- wolframite-type scandium tantalate, +1.5% biaxial strain in (010), no Poisson relaxation: HSE12s calculated band gap 6.02 eV
- tetragonal NiPtAu8 (No. 83): vdW-DF formation enthalpy 0.06 eV/atom
- ZnYScAl (F-43m): WC calculated band gap 0.00 eV
- KSrNb2O6 (P4/mmm): DFT-HSE06 (remark: without LO-TO splitting) highest-frequency Γ mode without LO–TO splitting 755 cm-1
- hexagonal NbSnS2Se2 (No. 187): HSE06+D3(BJ) (remark: without LO-TO splitting) highest-frequency Γ mode without LO–TO splitting 384 cm-1
- tetragonal AgSn4 (No. 139): vdW-DF3-opt1 (remark: doubtful) density of electronic states g(E) within roughly 0.2 eV on either side of the Fermi level 0.494 states/eV per atom
- rhombohedral Pb2ZrHfO6 (No. 160): DFT-PBEsol volume 14.4 Å³/atom
- orthorhombic Cr5Pt (No. 65): DFT-r2SCAN (remark: doubtful) lowest q = 0 optical phonon frequency ν_opt (minus sign if imaginary) 92.13 cm-1
- In4AsPSb2 (Cm), +3.6% shear strain between [010] and [100]: DFT-PBEsol (remark: doubtful: differences from other cells or methods may come from unequal k-meshes, smearings or other settings; without LO-TO splitting) highest-frequency Γ mode without LO–TO splitting 299 cm-1
- trigonal CV2 (No. 164): DFT-HSE06 (remark: doubtful: it includes the strain energy of another functional's geometry) formation enthalpy -0.65 eV/atom; vs experiment: CV2 (phase not stated): formation enthalpy = -147.5 kJ/mol (298 K)
- hexagonal V2W3C2N3 (No. 187): DFT-PBEsol formation enthalpy -0.58 eV/atom
- monoclinic Al2PSb (No. 12): DFT-PBEsol volume 19.3 Å³/atom
- tetragonal MgZnGeSe4 (No. 82): DFT (LDA) (remark: doubtful) orientationally averaged effective hole mass (harmonic average) 0.837 m_0
- trigonal CsLiPtF6 (No. 149): DFT-PBEsol (remark: without LO-TO splitting) highest-frequency Γ mode without LO–TO splitting 579 cm-1
- rhombohedral Ga2SeTe2 (No. 166), same cell size and shape as Sb2SeTe2: HSE03 calculated band gap 0.00 eV; vs experiment: unstrained Ga2SeTe2 (defect zincblende with ordered vacancy planes, F-43m): band gap = 1.22 eV (optical transmission and reflectance)
- rhombohedral In6AlAs6Sb (No. 160): DFT-PBEsol G_H 25.95 GPa, Young's modulus (Voigt–Reuss–Hill average) 67.25 GPa, stiffness matrix element C11 93.54 GPa, stiffness matrix element C12 38.18 GPa, stiffness matrix element C13 31.89 GPa, stiffness matrix element C33 103.0 GPa